As measured, unstrained NiTe (P63/mmc) has a volume of 18.45 Å³/atom (diffraction). According to DFT (PBEsol), hexagonal nickel(II) telluride (-1.5% biaxial strain parallel to (0001)) has a volume of 17.4 A^3/atom.

At the DFT (PBEsol) level, monoclinic Al6 As2 N3 P1 (space group Cm) shows a volume of 15.2 A^3/atom.

Experiment gives unstrained ScN (Fm-3m) a volume of 10.94 Å³/atom (diffraction). At the DFT (PBEsol) level, cubic scandium mononitride (+1% axial strain in the [001] direction) shows a volume of 11.3 A^3/atom.

At the DFT (PBEsol) level, orthorhombic Ca1 O6 Sn1 Sr1 Ti1 (space group Pmmm) (at 2.5 gigapascals) shows a volume of 12.2 A^3/atom.

Experimentally, VO2 (P42/mnm) has a volume of 9.77 Å³/atom (diffraction). According to DFT (PBE), rutile VO2 (space group P42/mnm) (no spin) has a volume of 9.9 A^3/atom.

According to SevenNet-0 (machine-learned potential), anti-CdI2-type Ti2O (space group P-3m1) has a volume of 12.3 A^3/atom.

At the r2SCAN meta-GGA level, monoclinic Hf1 N2 Nb1 (space group C2/m) (C2/m configuration) shows a volume of 11.2 A^3/atom.

According to DFT (PBE), Ni5AuZn6 (space group Pmmm) (+1% biaxial strain in the (100) plane) has a volume of 12.8 A^3/atom.

When unstrained ZnSe (F-43m) is measured, the volume is 22.55 Å³/atom (diffraction). According to PET-MAD-S 1.6 (machine-learned potential), zinc-blende ZnSe (space group F-43m) (-1.5% biaxial strain parallel to (001)) has a volume of 22.4 A^3/atom.

According to rVV10, SnReS4 (space group P-6m2) has a volume of 20.8 A^3/atom.

Measurements on Ag1 Li2 Sb1 (F-43m) find a volume of 17.83 Å³/atom (diffraction). According to r2SCAN meta-GGA, cubic Ag1 Li2 Sb1 (space group Fm-3m) has a volume of 17.7 A^3/atom.

According to PET-MAD-S 1.6 (machine-learned potential), orthorhombic Al2 Ta1 Ti1 (space group Amm2) (+2% biaxial strain parallel to (010)) has a volume of 16.8 A^3/atom.

According to MACE-MPA-0 (machine-learned potential), Cu3Ge (space group P-6m2) has a volume of 13.4 A^3/atom.

According to PET-OMat-S (machine-learned potential), rhombohedral Ge1 Si3 (space group R3m) has a volume of 21.1 A^3/atom.

At the DFT (PBE) level, trigonal Ca1 F6 In1 Li1 (space group P-31c) shows a volume of 13.8 A^3/atom.

At the MACE-MPA-0 (machine-learned potential) level, monoclinic C3 Ge1 Si4 (space group Cm) (-0.75% axial strain in the [010] direction) shows a volume of 12.9 A^3/atom.

When Ti (P63/mmc) is measured, the volume is 17.66 Å³/atom (diffraction). According to GFN1-xTB (tight binding), omega-titanium has a volume of 18.3 A^3/atom.

At the PET-OMat-S (machine-learned potential) level, trigonal C2 Ge2 Nb1 Si3 (space group P3m1) (at 2 gigapascals) shows a volume of 14.6 A^3/atom.

At the MACE-MPA-0 (machine-learned potential) level, rhombohedral C1 Hf5 N4 (space group R-3m) shows a volume of 11.8 A^3/atom.

At the SevenNet-l3i5+D3(BJ) (machine-learned potential) level, monoclinic O4 Si1 Sn1 (space group P21) (+1% biaxial strain parallel to (010)) shows a volume of 14.6 A^3/atom.

According to DFT-LDA, orthorhombic Al1 Ga1 O4 Zn1 (space group Imma) has a volume of 9.7 A^3/atom.

At the PET-OMAD-S (machine-learned potential) level, Ta3Nb3As2P4 (space group Cm) (-1% biaxial strain in the (001) plane) shows a volume of 15.9 A^3/atom.

According to DFT (PBE), orthorhombic Ge3 N8 Zr3 (space group Imm2) (+2% axial strain in the [001] direction) has a volume of 12.6 A^3/atom.

At the DFT (PBEsol) level, orthorhombic Ag2 Cu7 Ni1 Pt2 (space group Pmmm) (at 16 gigapascals) shows a volume of 11.9 A^3/atom.

According to DFT (PBE), TaNb4 (space group Fmmm) has a volume of 18.1 A^3/atom.

According to DFT-LDA, AlBNSb (space group P3m1) has a volume of 15.1 A^3/atom.

According to DFT-LDA, tetragonal Ca1 O12 Sn2 Sr1 Ti4 (space group I4/mmm) has a volume of 11.4 A^3/atom.

At the DFT (PBEsol) level, monoclinic Co3 Ge2 Pt1 Si2 (space group Pm) (+2% axial strain in the [001] direction) shows a volume of 13.0 A^3/atom.

According to AM05, trigonal Si1 Sn7 (space group P3m1) has a volume of 33.1 A^3/atom.

At the r2SCAN meta-GGA level, YScN2 (space group P4/mmm) (-4.5% uniaxial strain along [100]) shows a volume of 12.8 A^3/atom.

At the DFT (PBEsol) level, trigonal Au1 Ni1 Pd1 Sn1 (space group P3m1) (+1.2% biaxial strain parallel to (11-20)) shows a volume of 17.7 A^3/atom.

Experimentally, Li2GeO3 (Cmc21) has a volume of 10.66 Å³/atom (diffraction). According to r2SCAN meta-GGA, Li2GeO3 (space group Cmc21) has a volume of 10.6 A^3/atom.